compound & space group & system & functional & remark & result & observed \\
\hline
α-zirconium(IV) sulfate & - & - & r2SCAN meta-GGA & - & density ρ 3.63 g/cm³; E$_{hull}$ (compound itself excluded from the hull) -108 meV/atom; crystal binding energy relative to isolated atoms 5.16 eV/atom & density = 3.71 g/cm³ (α, single crystal, direct density measurement) \\
niobium monosulfide(10$\bar{1}$0) surface & P$\bar{6}$m2, No. 187 & - & r2SCAN meta-GGA & - & surface formation energy 1.23 J m-2 & - \\
Ag2HgSnSe3S & Cm & - & r²SCAN+rVV10 & - & ΔE$_f$ -0.27 eV/atom & - \\
LaGa2 & P6/mmm & - & r²SCAN+rVV10 & - & density ρ 6.52 g/cm³; E$_{hull}$ (compound itself excluded from the hull) -71 meV/atom; crystal binding energy relative to isolated atoms 4.26 eV/atom; total DOS at the Fermi energy 0.45 per eV per atom & - \\
ScNbN$_2$ & Pnma, No. 62 & - & r2SCAN meta-GGA & - & density ρ 6.07 g/cm³; E$_{hull}$ (compound itself excluded from the hull) 249 meV/atom; crystal binding energy relative to isolated atoms 6.62 eV/atom; total DOS at the Fermi energy 0.11 per eV per atom & - \\
RbK2OCl & P4/mbm & - & HSE06 hybrid DFT & - & computed E$_g$ 2.26 eV & - \\
ScZr & P-6m2 & - & r²SCAN+rVV10 & the magnetic order is undecided & magnetic moment per atom 0.14 μB/atom & - \\
Hf$_3$GeO$_8$(112) surface & I$\bar{4}$2m, No. 121 & - & r2SCAN meta-GGA & - & surface formation energy 1.52 J m-2 & - \\
YZrSb & I4/mmm & - & DFT (PBEsol) & - & ΔE$_f$ -0.90 eV/atom & - \\
TlCu$_6$S$_4$(001) surface & I4/mmm, No. 139 & - & RPBE & on (001), next to S & final-state energy E$_{FS}$ for O$_2$ dissociation (adjacent fragments, RPBE) -0.76 eV & - \\
CuCd2InS4 & Pmn21 & neutral Cu vacancy, Cu-rich & r2SCAN meta-GGA & - & ΔE$_f$ 0.91 eV & - \\
NiAl$_{15}$W$_8$O$_{48}$ & C2, No. 5 & - & HSE06 hybrid DFT & the magnetic order is undecided & magnetic moment per atom 0.01 μB/atom & - \\
Ag$_2$ZnSiSeS$_3$(010) surface & Cm, No. 8 & - & the study of adsorption in HSE06 (starting from r²SCAN's structures) & - & CO adsorption energy (HSE06) -0.26 eV & - \\
cryolite-type Na$_3$CuF$_6$(001) surface & - & - & r²SCAN+U+rVV10 & may be polar & surface formation energy 0.73 J m-2 & - \\
BaAg$_2$HgF$_6$(041) surface & Cmmm, No. 65 & - & r2SCAN meta-GGA & perhaps lowered by a distortion & surface formation energy 0.21 J m-2 & - \\
Bi3SbO7 & P-1 & - & HSE06+D3 & - & computed min. direct gap 3.63 eV; computed band gap including spin-orbit coupling 3.32 eV; density ρ 9.00 g/cm³; E$_{hull}$ (compound itself excluded from the hull) -9 meV/atom & band gap = 2.71 eV (powder, UV-vis diffuse reflectance) \\
NaScTiO4 & Pnma & - & HSE06 hybrid DFT & - & computed E$_g$ 4.14 eV & - \\
SrMg$_5$(20$\bar{2}$1) surface & P6/mmm, No. 191 & - & r2SCAN meta-GGA & - & vacuum work function 3.35 eV & - \\
Hf$_2$MoIn & Fm$\bar{3}$m, No. 225 & - & r²SCAN+rVV10 & - & bulk modulus K 149 GPa & - \\
Cu2ZnSiSeS3 & Cm & - & HSE06 hybrid DFT & - & computed E$_g$ 2.27 eV & - \\
Ca$_4$CuGa$_3$ & Pmm2, No. 25 & - & r²SCAN+rVV10 & - & density ρ 3.56 g/cm³; E$_{hull}$ (compound itself excluded from the hull) 29 meV/atom; crystal binding energy relative to isolated atoms 3.17 eV/atom; total DOS at the Fermi energy 0.56 per eV per atom & - \\
strontium gallium tantalate & I4/m, No. 87 & - & HSE06 hybrid DFT & - & computed E$_g$ 5.70 eV & - \\
brownmillerite dicalcium aluminate & - & - & DD-RSH-CAM & - & computed E$_g$ 7.09 eV & - \\
SrTe2S & P-421m & - & r²SCAN+rVV10 & - & magnetic moment per atom 0.00 μB/atom & - \\